Relaxed structures from a DFT study of Co on In's site in InN (P63mc)

They can include metastable forms and reference structures, such as a clean host or a free molecule. Learned potentials proposed many of the starting structures, and made any amorphous part.

A periodic cell (CoIn69N70, charge +2), relaxed in r2SCAN:
140
Lattice="10.6423 6.1444 -5.7219 3.5474 12.2887 5.7219 12.4161 -3.0722 5.7219" pbc="T T T"
N 10.644 8.192 -3.906
N 8.883 5.125 -3.577
N 12.412 5.12 -3.576
In 7.095 4.1 -2.884
In 10.645 4.084 -2.867
In 8.87 7.171 -2.931
In 12.416 7.168 -2.936
N 8.888 7.179 -0.765
N 12.394 7.179 -0.771
N 10.642 10.216 -0.77
N 7.097 4.099 -0.717
N 10.65 4.088 -0.701
N 14.21 4.096 -0.701
N 17.804 4.104 -0.702
N 15.963 7.165 -0.717
N 14.194 10.242 -0.711
N 12.414 13.312 -0.717
In 10.638 2.038 -0.009
In 14.182 2.044 -0.01
In 3.504 2.079 -0.013
In 7.067 2.05 -0.029
In 5.327 5.123 -0.022
In 8.875 5.125 -0.034
In 12.424 5.129 -0.034
In 15.991 5.122 -0.017
In 19.556 5.154 -0.007
In 7.102 8.196 -0.033
In 10.643 8.193 -0.006
In 14.181 8.188 -0.036
In 17.728 8.197 -0.02
In 8.88 11.267 -0.034
In 12.409 11.259 -0.036
In 15.972 11.269 -0.02
In 14.19 14.325 -0.02
N 7.085 2.049 2.14
N 17.739 2.049 2.148
N 3.539 2.054 2.139
N 1.774 5.109 2.138
N 5.32 5.12 2.144
N 8.876 5.121 2.138
N 12.418 5.127 2.138
N 19.52 5.13 2.146
N 7.099 8.198 2.14
N 14.182 8.185 2.135
N 17.73 8.186 2.149
N 21.28 8.19 2.144
N 8.875 11.264 2.139
N 12.405 11.263 2.135
N 19.515 11.261 2.148
N 14.181 14.337 2.149
N 17.737 14.344 2.148
N 5.33 -1.026 2.157
N 10.659 2.032 2.181
N 14.166 2.03 2.18
N 15.963 5.113 2.155
N 10.642 8.193 2.154
N 15.961 11.264 2.151
N 10.637 14.342 2.155
In 5.319 1.022 2.838
In 8.856 1.031 2.831
In 12.412 0.972 2.848
In 15.968 1.027 2.83
In 3.556 4.101 2.849
In 7.098 4.099 2.833
In 10.65 4.096 2.831
In 14.181 4.091 2.833
In 17.739 4.095 2.838
In 5.325 7.17 2.833
In 8.867 7.168 2.844
In 15.954 7.167 2.844
In 23.055 7.17 2.787
In 7.097 10.249 2.831
In 14.181 10.236 2.823
In 17.738 10.238 2.832
In 21.287 10.249 2.847
In 8.86 13.309 2.833
In 12.41 13.306 2.844
In 15.962 13.316 2.832
In 19.505 13.309 2.846
In 17.748 16.384 2.846
In 12.416 7.169 2.851
In 19.499 7.178 2.856
In 10.641 10.241 2.85
N 8.869 1.024 5
N 15.962 1.023 4.998
N 10.668 4.045 5.007
N 14.162 4.036 5.009
N 7.102 4.093 5.003
N 17.741 4.095 5.005
N 5.324 7.174 5.004
N 8.866 7.166 5.014
N 12.416 7.16 5.025
N 15.952 7.153 5.024
N 19.508 7.178 5.02
N 3.549 10.239 5.001
N 10.636 10.244 5.025
N 14.179 10.233 4.998
N 17.741 10.232 5.005
N 7.063 10.287 5.009
N 21.296 10.258 5.019
N 8.803 13.318 5.01
N 12.399 13.309 5.024
N 15.96 13.318 5.005
N 19.515 13.314 5.027
N 23.1 13.364 5.019
N 10.915 -1.893 5.117
N 13.912 -1.891 5.12
N 12.415 0.709 5.112
Co 12.414 -1.023 5.712
In 10.633 2.004 5.71
In 14.193 1.996 5.707
In 8.879 5.107 5.699
In 12.416 5.112 5.709
In 15.951 5.095 5.694
In 7.089 8.208 5.699
In 10.638 8.19 5.713
In 14.186 8.197 5.715
In 17.727 8.193 5.714
In 5.278 11.277 5.712
In 8.86 11.269 5.709
In 12.419 11.259 5.715
In 15.96 11.261 5.652
In 19.504 11.259 5.712
In 23.073 11.287 5.704
In 21.293 14.341 5.703
In 24.884 14.358 5.714
N 15.96 11.265 7.819
N 12.418 5.128 7.879
N 15.959 5.111 7.863
N 10.639 8.191 7.884
N 14.194 8.22 7.905
N 17.728 8.215 7.904
N 12.443 11.257 7.906
N 19.481 11.254 7.903
In 14.185 4.095 8.56
In 12.418 7.179 8.566
In 15.961 7.154 8.553
In 10.653 10.238 8.566
In 14.234 10.266 8.573
In 17.688 10.264 8.57

A periodic cell (CoIn69N70, charge +1, atomic moments summing to 4.5 μB), relaxed in r2SCAN:
140
Lattice="10.6423 6.1444 -5.7219 3.5474 12.2887 5.7219 12.4161 -3.0722 5.7219" pbc="T T T"
N 10.643 8.193 -3.799
N 8.877 5.128 -3.572
N 12.413 5.125 -3.574
In 7.097 4.101 -2.881
In 10.644 4.09 -2.872
In 8.88 7.175 -2.912
In 12.406 7.173 -2.915
N 7.096 4.099 -0.711
N 10.647 4.091 -0.703
N 14.201 4.096 -0.701
N 17.778 4.104 -0.699
N 8.882 7.176 -0.742
N 12.401 7.176 -0.746
N 15.963 7.167 -0.712
N 10.641 10.223 -0.746
N 14.191 10.241 -0.711
N 12.415 13.312 -0.712
N 1.584 1.132 -0.629
In 7.078 2.05 -0.022
In 10.641 2.042 -0.006
In 14.184 2.045 -0.005
In 3.508 2.06 -0.018
In 5.321 5.12 -0.019
In 8.873 5.125 -0.026
In 12.421 5.128 -0.026
In 15.981 5.121 -0.014
In 19.554 5.135 -0.014
In 7.101 8.194 -0.026
In 10.642 8.192 -0.006
In 14.183 8.189 -0.028
In 17.735 8.191 -0.018
In 8.877 11.264 -0.026
In 12.41 11.26 -0.028
In 15.968 11.267 -0.018
In 14.188 14.336 -0.018
N 3.537 2.049 2.144
N 7.089 2.047 2.149
N 1.769 5.111 2.144
N 8.874 5.121 2.148
N 12.418 5.125 2.147
N 19.522 5.124 2.15
N 7.098 8.197 2.148
N 14.186 8.188 2.144
N 21.287 8.188 2.148
N 8.873 11.265 2.147
N 12.41 11.264 2.144
N 5.327 -1.026 2.159
N 10.656 2.035 2.176
N 14.171 2.034 2.176
N 17.737 2.048 2.153
N 5.321 5.12 2.151
N 15.965 5.116 2.159
N 10.643 8.193 2.159
N 17.734 8.188 2.153
N 15.963 11.265 2.153
N 19.514 11.261 2.154
N 10.639 14.34 2.158
N 14.184 14.337 2.153
N 17.736 14.342 2.154
In 5.316 1.023 2.841
In 8.863 1.026 2.839
In 15.964 1.025 2.838
In 3.55 4.098 2.844
In 7.097 4.097 2.839
In 10.649 4.093 2.839
In 14.185 4.091 2.841
In 17.742 4.095 2.841
In 5.323 7.17 2.839
In 8.868 7.168 2.847
In 15.958 7.168 2.847
In 19.506 7.173 2.85
In 23.057 7.158 2.807
In 7.096 10.248 2.839
In 14.185 10.238 2.834
In 17.737 10.238 2.84
In 21.288 10.242 2.848
In 8.862 13.311 2.841
In 12.413 13.309 2.847
In 15.961 13.315 2.84
In 19.506 13.31 2.849
In 17.74 16.387 2.848
In 12.413 0.988 2.87
In 12.417 7.168 2.85
In 10.643 10.242 2.851
N 8.873 1.023 5.008
N 15.959 1.021 5.007
N 7.099 4.093 5.01
N 10.657 4.064 5.015
N 14.174 4.059 5.016
N 17.741 4.095 5.011
N 5.321 7.173 5.01
N 8.866 7.166 5.018
N 12.417 7.164 5.024
N 15.957 7.16 5.024
N 19.509 7.175 5.019
N 3.549 10.244 5.008
N 10.64 10.243 5.024
N 14.185 10.237 5.007
N 17.739 10.236 5.012
N 7.075 10.269 5.015
N 21.291 10.25 5.021
N 8.829 13.318 5.016
N 12.406 13.31 5.024
N 15.961 13.316 5.012
N 19.512 13.313 5.026
N 23.086 13.344 5.023
N 10.828 -1.941 5.093
N 12.414 0.805 5.092
Co 12.42 -1.023 5.725
In 10.649 2.012 5.705
In 14.18 2.008 5.703
In 8.875 5.11 5.705
In 12.417 5.114 5.711
In 15.956 5.104 5.7
In 7.09 8.203 5.705
In 10.64 8.191 5.713
In 14.189 8.197 5.718
In 17.731 8.194 5.716
In 5.294 11.288 5.705
In 8.864 11.268 5.71
In 12.42 11.261 5.719
In 15.962 11.264 5.685
In 19.506 11.26 5.716
In 23.068 11.279 5.708
In 21.291 14.34 5.705
In 24.866 14.366 5.708
N 15.962 11.264 7.849
N 12.417 5.126 7.881
N 15.96 5.116 7.871
N 10.64 8.191 7.885
N 14.192 8.214 7.9
N 17.733 8.211 7.898
N 12.436 11.256 7.9
N 19.489 11.255 7.898
In 14.187 4.093 8.563
In 12.419 7.176 8.572
In 15.962 7.163 8.561
In 10.65 10.239 8.572
In 14.221 10.259 8.596
In 17.704 10.256 8.592

A periodic cell (CoIn35N36, charge +2), relaxed in HSE06:
72
Lattice="10.6423 0 0 5.3212 9.2165 0 0 0 11.4437" pbc="T T T"
In 10.643 8.194 0
N 10.642 2.045 1.798
N 3.55 2.054 2.14
N 7.088 2.056 2.139
N 8.858 5.119 2.138
N 12.424 5.116 2.138
N 7.09 8.184 2.139
N 14.194 8.183 2.14
N 5.32 5.119 2.158
N 10.642 8.19 2.162
In 1.787 1.014 2.77
In 8.849 1.013 2.774
In 10.639 4.112 2.772
In 5.32 1.019 2.854
In 3.55 4.097 2.865
In 7.089 4.098 2.865
In 5.32 7.163 2.863
In 8.87 7.168 2.852
In 12.412 7.166 2.852
N 1.764 1.033 4.938
N 8.883 1.032 4.941
N 10.645 4.085 4.941
N 5.324 1.032 5.023
N 3.545 4.095 5.029
N 7.105 4.096 5.03
N 5.326 7.178 5.027
N 8.867 7.168 5.022
N 12.425 7.168 5.022
In 3.537 2.044 5.699
In 7.111 2.045 5.702
In 10.645 2.05 5.655
In 5.325 5.124 5.7
In 8.885 5.116 5.702
In 12.407 5.115 5.7
In 7.098 8.21 5.7
In 10.646 8.195 5.704
In 14.194 8.208 5.699
N 10.637 2.043 7.813
N 3.52 2.03 7.896
N 7.115 2.03 7.899
N 5.318 5.116 7.869
N 8.891 5.104 7.901
N 12.388 5.104 7.897
N 7.093 8.217 7.898
N 10.639 8.188 7.876
N 14.186 8.214 7.895
In 3.547 4.094 8.544
In 7.089 4.095 8.546
In 5.319 7.162 8.545
In 1.725 1.049 8.565
In 5.317 1.016 8.553
In 8.909 1.044 8.565
In 10.641 4.038 8.566
In 8.87 7.168 8.558
In 12.408 7.168 8.553
N 5.322 1.033 10.74
N 3.557 4.101 10.716
N 7.095 4.1 10.717
N 5.324 7.167 10.718
N 8.867 7.167 10.74
N 12.424 7.165 10.739
N 1.504 1.194 10.845
N 9.136 1.179 10.845
N 10.652 3.78 10.839
Co 10.639 2.047 11.429
In 3.537 2.092 11.44
In 7.109 2.091 11.438
In 5.326 5.124 11.436
In 8.846 5.094 11.436
In 12.448 5.09 11.437
In 7.059 8.185 11.437
In 14.231 8.183 11.438

A periodic cell (CoIn35N36, net moment 4 μB), relaxed in HSE06 with forces of up to 0.22 eV/Å left:
72
Lattice="10.6423 0 0 5.3212 9.2165 0 0 0 11.4437" pbc="T T T"
N 10.633 2.04 1.973
N 8.869 5.119 2.149
N 7.097 8.188 2.149
N 3.548 2.048 2.155
N 7.091 2.048 2.156
N 5.324 5.119 2.164
N 12.419 5.115 2.155
N 10.645 8.191 2.163
N 14.191 8.184 2.156
In 1.749 1.033 2.791
In 8.881 1.028 2.8
In 10.64 4.066 2.793
In 8.869 7.165 2.845
In 12.417 7.161 2.85
In 5.319 1.024 2.851
In 3.548 4.093 2.853
In 7.099 4.094 2.853
In 5.324 7.169 2.852
N 1.772 1.032 4.975
N 5.33 1.031 5.026
N 8.882 1.03 4.98
N 3.554 4.098 5.026
N 7.108 4.097 5.027
N 10.65 4.088 4.977
N 5.33 7.176 5.026
N 8.874 7.17 5.022
N 12.428 7.17 5.026
In 3.543 2.046 5.705
In 7.115 2.046 5.713
In 10.648 2.05 5.695
In 5.331 5.124 5.706
In 8.889 5.117 5.71
In 12.413 5.116 5.706
In 7.104 8.21 5.708
In 10.651 8.196 5.709
In 14.198 8.209 5.712
N 3.538 2.038 7.887
N 7.113 2.036 7.897
N 10.642 2.044 7.852
N 5.325 5.119 7.877
N 8.888 5.111 7.892
N 12.406 5.111 7.887
N 7.1 8.208 7.89
N 10.645 8.191 7.881
N 14.191 8.208 7.896
In 1.75 1.041 8.608
In 5.322 1.022 8.572
In 8.899 1.037 8.619
In 3.549 4.094 8.566
In 7.099 4.095 8.567
In 10.648 4.062 8.609
In 5.325 7.168 8.566
In 8.872 7.167 8.572
In 12.417 7.165 8.573
N 5.327 1.036 10.749
N 3.566 4.105 10.735
N 7.108 4.103 10.736
N 5.334 7.173 10.736
N 8.873 7.169 10.747
N 12.431 7.165 10.749
N 1.644 1.13 10.796
N 9.005 1.1 10.825
N 10.671 3.93 10.797
Co 10.641 2.045 11.436
In 3.523 2.064 11.431
In 7.131 2.06 11.433
In 5.337 5.128 11.435
In 8.896 5.092 11.426
In 12.418 5.09 11.43
In 7.085 8.229 11.426
In 10.652 8.197 11.436
In 14.218 8.214 11.433

A periodic cell (CoIn35N36, charge -2), relaxed in HSE06 with forces of up to 0.17 eV/Å left:
72
Lattice="10.6423 0 0 5.3212 9.2165 0 0 0 11.4437" pbc="T T T"
In 3.518 2.063 0
In 5.337 5.131 -0.001
N 10.652 1.98 1.955
N 8.88 5.088 2.145
N 3.557 2.039 2.169
N 7.094 2.033 2.162
N 5.33 5.108 2.174
N 12.417 5.092 2.151
N 7.1 8.168 2.161
N 10.642 8.177 2.17
N 14.183 8.162 2.162
In 1.759 1.014 2.799
In 8.891 1.009 2.792
In 10.649 4.02 2.782
In 8.869 7.136 2.842
In 5.323 1.009 2.858
In 3.55 4.083 2.861
In 7.105 4.077 2.858
In 12.411 7.138 2.85
In 5.322 7.157 2.861
N 1.773 1.016 4.981
N 5.322 1.017 5.035
N 8.875 1.012 4.978
N 3.551 4.085 5.034
N 7.101 4.083 5.032
N 10.647 4.065 4.971
N 5.324 7.162 5.035
N 8.866 7.154 5.021
N 12.419 7.153 5.027
In 3.538 2.033 5.723
In 7.111 2.03 5.718
In 10.644 2.029 5.696
In 5.328 5.112 5.72
In 8.889 5.101 5.708
In 12.407 5.1 5.709
In 7.1 8.198 5.722
In 10.643 8.18 5.715
In 14.19 8.195 5.721
N 3.526 2.04 7.904
N 7.103 2.037 7.898
N 10.634 2.042 7.851
N 5.325 5.123 7.889
N 8.885 5.112 7.888
N 12.406 5.109 7.885
N 7.093 8.219 7.907
N 10.638 8.189 7.885
N 14.182 8.208 7.904
In 5.312 1.018 8.583
In 8.887 1.04 8.637
In 1.734 1.052 8.645
In 3.546 4.096 8.578
In 7.1 4.093 8.574
In 10.645 4.063 8.611
In 5.319 7.173 8.581
In 8.863 7.166 8.585
In 12.408 7.159 8.581
N 3.566 4.106 10.747
N 7.098 4.092 10.744
N 5.321 7.18 10.748
N 5.307 1.024 10.758
N 8.976 1.094 10.83
N 1.632 1.155 10.849
N 10.675 3.919 10.777
N 8.852 7.161 10.755
N 12.412 7.157 10.751
In 7.116 2.044 11.436
Co 10.624 2.019 11.439
In 8.908 5.071 11.414
In 12.398 5.074 11.42
In 7.076 8.241 11.438
In 10.635 8.183 11.439
In 14.196 8.22 11.436

A periodic cell (CoIn35N36, charge -1, net moment 3 μB), relaxed in HSE06:
72
Lattice="10.6423 0 0 5.3212 9.2165 0 0 0 11.4437" pbc="T T T"
N 10.644 2.045 2.082
N 3.553 2.047 2.157
N 7.094 2.046 2.158
N 5.325 5.119 2.162
N 8.869 5.12 2.156
N 12.421 5.119 2.156
N 7.098 8.188 2.157
N 10.645 8.19 2.157
N 14.192 8.188 2.159
In 1.747 1.04 2.805
In 5.323 1.025 2.842
In 8.9 1.04 2.807
In 3.547 4.093 2.844
In 7.102 4.092 2.845
In 10.645 4.06 2.804
In 5.324 7.171 2.846
In 8.868 7.165 2.841
In 12.42 7.164 2.842
N 1.782 1.028 4.996
N 5.33 1.027 5.019
N 8.877 1.027 4.998
N 3.556 4.099 5.02
N 7.105 4.099 5.021
N 10.652 4.098 4.995
N 5.33 7.173 5.021
N 8.876 7.171 5.019
N 12.426 7.171 5.019
In 3.548 2.047 5.708
In 7.111 2.047 5.71
In 10.651 2.052 5.698
In 5.33 5.124 5.709
In 8.887 5.119 5.709
In 12.416 5.119 5.708
In 7.104 8.207 5.709
In 10.651 8.195 5.71
In 14.198 8.205 5.711
N 3.544 2.042 7.88
N 7.103 2.042 7.882
N 10.644 2.045 7.856
N 5.324 5.119 7.88
N 8.878 5.115 7.881
N 12.412 5.115 7.88
N 7.098 8.199 7.882
N 10.644 8.19 7.882
N 14.191 8.197 7.883
In 1.757 1.035 8.618
In 5.322 1.025 8.579
In 8.889 1.033 8.617
In 3.546 4.093 8.572
In 7.101 4.093 8.573
In 10.645 4.072 8.618
In 5.324 7.17 8.573
In 8.868 7.165 8.58
In 12.42 7.164 8.579
N 5.329 1.036 10.749
N 3.559 4.101 10.74
N 7.102 4.101 10.741
N 5.33 7.17 10.742
N 8.87 7.167 10.749
N 12.431 7.167 10.749
N 1.723 1.065 10.77
N 8.931 1.059 10.77
N 10.653 4.03 10.769
In 3.518 2.044 11.422
In 7.14 2.044 11.423
Co 10.647 2.048 11.435
In 5.33 5.124 11.431
In 8.905 5.095 11.421
In 12.399 5.094 11.421
In 7.093 8.235 11.422
In 10.65 8.196 11.424
In 14.209 8.232 11.424

A periodic cell (CoIn35N36, charge -2, net moment 2 μB), relaxed in HSE06 with forces of up to 0.12 eV/Å left:
72
Lattice="10.6423 0 0 5.3212 9.2165 0 0 0 11.4437" pbc="T T T"
N 10.644 2.047 2.069
N 3.551 2.048 2.158
N 7.098 2.049 2.155
N 5.324 5.119 2.161
N 8.87 5.12 2.15
N 12.423 5.122 2.153
N 7.097 8.191 2.157
N 10.646 8.193 2.156
N 14.195 8.19 2.158
In 1.742 1.043 2.808
In 5.325 1.026 2.841
In 8.903 1.042 2.808
In 3.546 4.094 2.847
In 7.102 4.094 2.845
In 10.646 4.059 2.8
In 5.324 7.169 2.849
In 8.869 7.164 2.838
In 12.421 7.165 2.842
N 1.779 1.027 4.998
N 5.327 1.028 5.019
N 8.877 1.027 4.999
N 3.553 4.098 5.021
N 7.104 4.098 5.02
N 10.649 4.095 4.989
N 5.328 7.171 5.024
N 8.873 7.171 5.015
N 12.424 7.17 5.019
In 3.546 2.046 5.712
In 7.111 2.046 5.71
In 10.65 2.053 5.702
In 5.329 5.122 5.711
In 8.888 5.119 5.706
In 12.412 5.117 5.707
In 7.104 8.205 5.712
In 10.649 8.194 5.708
In 14.196 8.206 5.712
N 3.544 2.042 7.886
N 7.106 2.042 7.883
N 10.646 2.048 7.859
N 5.326 5.119 7.881
N 8.881 5.114 7.879
N 12.412 5.115 7.88
N 7.099 8.201 7.885
N 10.647 8.192 7.879
N 14.193 8.2 7.886
In 1.756 1.034 8.623
In 5.325 1.024 8.578
In 8.891 1.034 8.623
In 3.546 4.094 8.572
In 7.104 4.094 8.571
In 10.646 4.074 8.623
In 5.325 7.169 8.574
In 8.87 7.163 8.575
In 12.42 7.163 8.578
N 5.326 1.033 10.748
N 3.555 4.1 10.741
N 7.103 4.1 10.741
N 5.329 7.169 10.744
N 8.87 7.17 10.743
N 12.43 7.168 10.747
N 1.71 1.066 10.777
N 8.943 1.063 10.776
N 10.651 4.016 10.776
In 3.516 2.042 11.423
In 7.141 2.041 11.42
Co 10.654 2.047 11.44
In 5.33 5.12 11.43
In 8.908 5.097 11.416
In 12.392 5.095 11.418
In 7.094 8.232 11.422
In 10.649 8.194 11.423
In 14.207 8.233 11.423

A periodic cell (CoIn35N36, charge +2, net moment 2 μB), relaxed in HSE06 with forces of up to 0.11 eV/Å left:
72
Lattice="10.6423 0 0 5.3212 9.2165 0 0 0 11.4437" pbc="T T T"
Co 10.652 2.049 0.002
N 10.637 2.051 1.963
N 8.867 5.122 2.148
N 7.096 8.192 2.147
N 3.545 2.048 2.152
N 7.094 2.051 2.152
N 5.323 5.12 2.162
N 12.421 5.117 2.155
N 10.647 8.192 2.164
N 14.196 8.19 2.153
In 1.76 1.025 2.802
In 8.873 1.025 2.808
In 10.636 4.08 2.801
In 8.871 7.168 2.849
In 5.322 1.02 2.855
In 3.55 4.095 2.86
In 7.096 4.098 2.858
In 5.326 7.168 2.858
In 12.417 7.165 2.854
N 1.771 1.033 4.976
N 5.328 1.032 5.027
N 8.883 1.032 4.981
N 3.551 4.097 5.028
N 7.107 4.098 5.028
N 10.649 4.091 4.979
N 5.329 7.176 5.027
N 8.874 7.171 5.023
N 12.428 7.171 5.027
In 3.544 2.046 5.707
In 7.112 2.048 5.71
In 10.649 2.05 5.686
In 5.329 5.123 5.707
In 8.886 5.12 5.706
In 12.414 5.117 5.705
In 7.103 8.205 5.707
In 10.649 8.196 5.711
In 14.198 8.204 5.709
N 3.535 2.037 7.892
N 7.112 2.036 7.898
N 10.642 2.045 7.851
N 5.322 5.117 7.88
N 8.885 5.11 7.894
N 12.402 5.109 7.895
N 7.098 8.206 7.889
N 10.645 8.19 7.885
N 14.192 8.208 7.897
In 1.751 1.035 8.59
In 5.324 1.02 8.565
In 8.899 1.037 8.593
In 3.55 4.093 8.562
In 7.098 4.095 8.562
In 10.643 4.061 8.588
In 5.326 7.167 8.561
In 8.872 7.167 8.566
In 12.417 7.167 8.567
N 5.332 1.033 10.748
N 3.557 4.097 10.736
N 7.106 4.101 10.735
N 5.334 7.169 10.735
N 8.875 7.168 10.746
N 12.431 7.167 10.748
N 1.631 1.121 10.791
N 9.024 1.108 10.82
N 10.662 3.919 10.799
In 3.533 2.066 11.438
In 7.129 2.074 11.438
In 5.335 5.126 11.439
In 8.888 5.099 11.431
In 12.424 5.093 11.44
In 7.087 8.214 11.429
In 10.652 8.195 11.442
In 14.227 8.201 11.437

A periodic cell (CoIn35N36, charge +1, net moment 1 μB), relaxed in HSE06 with forces of up to 0.15 eV/Å left:
72
Lattice="10.6423 0 0 5.3212 9.2165 0 0 0 11.4437" pbc="T T T"
In 7.138 2.083 0.002
In 5.322 5.109 -0.001
In 8.868 5.109 0.004
In 12.428 5.096 0.009
In 10.657 8.195 0.003
N 10.643 2.089 1.902
N 3.554 2.053 2.15
N 7.095 8.187 2.149
N 7.098 2.061 2.155
N 5.319 5.118 2.17
N 8.855 5.137 2.163
N 12.429 5.131 2.162
N 10.65 8.197 2.17
N 14.204 8.198 2.154
In 1.776 1.023 2.773
In 8.874 1.035 2.789
In 10.637 4.118 2.79
In 5.327 1.027 2.855
In 3.548 4.096 2.869
In 7.095 4.104 2.871
In 5.328 7.166 2.864
In 8.872 7.179 2.861
In 12.425 7.178 2.861
N 1.77 1.035 4.951
N 5.335 1.035 5.029
N 8.896 1.038 4.966
N 3.55 4.096 5.038
N 7.11 4.1 5.041
N 10.652 4.093 4.968
N 5.333 7.173 5.032
N 8.88 7.174 5.032
N 12.434 7.173 5.034
In 3.545 2.044 5.708
In 7.121 2.048 5.713
In 10.659 2.058 5.687
In 5.329 5.122 5.716
In 8.892 5.121 5.715
In 12.413 5.118 5.716
In 7.105 8.208 5.703
In 10.657 8.2 5.716
In 14.206 8.21 5.708
N 10.661 2.045 7.849
N 3.536 2.027 7.897
N 7.128 2.031 7.906
N 5.321 5.109 7.884
N 8.894 5.104 7.905
N 12.395 5.105 7.91
N 7.102 8.198 7.886
N 10.652 8.19 7.887
N 14.199 8.209 7.899
In 1.755 1.02 8.603
In 5.332 1.019 8.57
In 8.922 1.038 8.585
In 3.546 4.086 8.566
In 7.099 4.094 8.568
In 10.642 4.05 8.616
In 5.33 7.158 8.563
In 8.88 7.165 8.569
In 12.422 7.168 8.573
N 3.544 4.086 10.738
N 7.101 4.104 10.739
N 5.336 7.149 10.735
N 8.885 7.167 10.746
N 5.347 1.035 10.752
N 1.61 1.073 10.816
N 9.083 1.131 10.83
N 12.442 7.172 10.754
N 10.621 3.911 10.867
In 3.525 2.053 11.435
Co 10.673 2.058 11.428
In 7.089 8.191 11.428
In 14.247 8.195 11.442

A periodic cell (CoIn35N36, charge +1, net moment 5 μB), relaxed in HSE06 with forces of up to 0.25 eV/Å left:
72
Lattice="10.6423 0 0 5.3212 9.2165 0 0 0 11.4437" pbc="T T T"
Co 10.637 2.048 0.014
In 3.55 2.078 -0.001
In 10.656 8.195 -0.001
N 10.645 2.045 1.934
N 8.874 5.12 2.148
N 3.552 2.051 2.157
N 7.101 2.053 2.155
N 5.326 5.121 2.164
N 12.423 5.119 2.151
N 7.1 8.194 2.154
N 10.647 8.191 2.166
N 14.199 8.191 2.155
In 1.782 1.022 2.813
In 8.869 1.021 2.812
In 10.647 4.092 2.801
In 5.327 1.022 2.856
In 3.553 4.099 2.864
In 7.101 4.101 2.862
In 5.329 7.168 2.863
In 8.875 7.167 2.858
In 12.42 7.168 2.856
N 1.775 1.033 4.984
N 5.333 1.034 5.028
N 8.89 1.034 4.983
N 3.555 4.097 5.032
N 7.11 4.099 5.03
N 10.652 4.089 4.975
N 5.335 7.176 5.031
N 8.877 7.171 5.03
N 12.433 7.171 5.028
In 3.55 2.047 5.715
In 7.116 2.05 5.712
In 10.655 2.055 5.694
In 5.332 5.124 5.711
In 8.891 5.118 5.711
In 12.416 5.118 5.709
In 7.106 8.207 5.716
In 10.655 8.198 5.712
In 14.203 8.206 5.712
N 3.539 2.032 7.902
N 7.118 2.034 7.9
N 10.648 2.043 7.859
N 5.327 5.116 7.88
N 8.891 5.108 7.899
N 12.406 5.11 7.897
N 7.102 8.208 7.902
N 10.649 8.188 7.884
N 14.196 8.208 7.899
In 1.753 1.037 8.6
In 5.33 1.016 8.57
In 8.9 1.035 8.592
In 3.553 4.094 8.559
In 7.1 4.093 8.562
In 10.649 4.062 8.585
In 5.327 7.162 8.565
In 8.879 7.165 8.57
In 12.42 7.167 8.569
N 5.332 1.03 10.748
N 3.562 4.101 10.73
N 7.108 4.101 10.733
N 5.337 7.172 10.737
N 12.434 7.168 10.748
N 1.619 1.141 10.827
N 9.044 1.128 10.83
N 10.663 3.887 10.82
N 8.875 7.168 10.751
In 7.115 2.076 11.44
In 5.337 5.125 11.437
In 8.885 5.096 11.431
In 12.44 5.099 11.438
In 7.085 8.216 11.435
In 14.227 8.198 11.44

A periodic cell (CoIn35N36, charge +1, net moment 3 μB), relaxed in HSE06:
72
Lattice="10.6423 0 0 5.3212 9.2165 0 0 0 11.4437" pbc="T T T"
Co 10.654 2.058 0.008
N 10.635 2.043 1.971
N 8.867 5.121 2.146
N 7.097 8.187 2.146
N 3.546 2.048 2.153
N 7.095 2.052 2.151
N 5.321 5.117 2.163
N 12.418 5.115 2.153
N 10.648 8.193 2.162
N 14.196 8.187 2.153
In 1.751 1.023 2.801
In 8.874 1.023 2.814
In 10.633 4.074 2.801
In 8.871 7.167 2.849
In 5.32 1.021 2.856
In 3.546 4.093 2.862
In 7.098 4.097 2.86
In 5.326 7.166 2.859
In 12.416 7.165 2.855
N 1.773 1.029 4.977
N 5.329 1.031 5.026
N 8.88 1.029 4.983
N 3.551 4.096 5.029
N 7.105 4.097 5.028
N 10.649 4.091 4.977
N 5.33 7.174 5.027
N 8.875 7.17 5.02
N 12.428 7.169 5.025
In 3.543 2.044 5.707
In 7.112 2.047 5.712
In 10.65 2.052 5.686
In 5.328 5.123 5.708
In 8.886 5.12 5.706
In 12.412 5.117 5.707
In 7.104 8.205 5.706
In 10.65 8.195 5.708
In 14.199 8.205 5.71
N 10.644 2.045 7.847
N 3.536 2.036 7.894
N 7.114 2.035 7.9
N 5.322 5.116 7.881
N 8.884 5.111 7.89
N 12.403 5.111 7.893
N 7.098 8.205 7.889
N 10.647 8.191 7.882
N 14.193 8.209 7.898
In 1.748 1.034 8.591
In 5.324 1.02 8.565
In 8.903 1.039 8.593
In 3.547 4.093 8.56
In 7.099 4.096 8.56
In 10.642 4.064 8.593
In 5.325 7.166 8.56
In 8.873 7.168 8.563
In 12.418 7.168 8.566
N 5.334 1.036 10.749
N 3.555 4.098 10.736
N 7.105 4.104 10.734
N 5.335 7.168 10.734
N 8.876 7.172 10.743
N 12.434 7.171 10.748
N 1.626 1.121 10.79
N 9.034 1.113 10.821
N 10.658 3.921 10.79
In 3.53 2.067 11.441
In 7.131 2.078 11.441
In 5.335 5.126 11.44
In 8.89 5.103 11.429
In 12.423 5.097 11.44
In 7.089 8.215 11.429
In 10.653 8.196 11.441
In 14.232 8.202 11.44
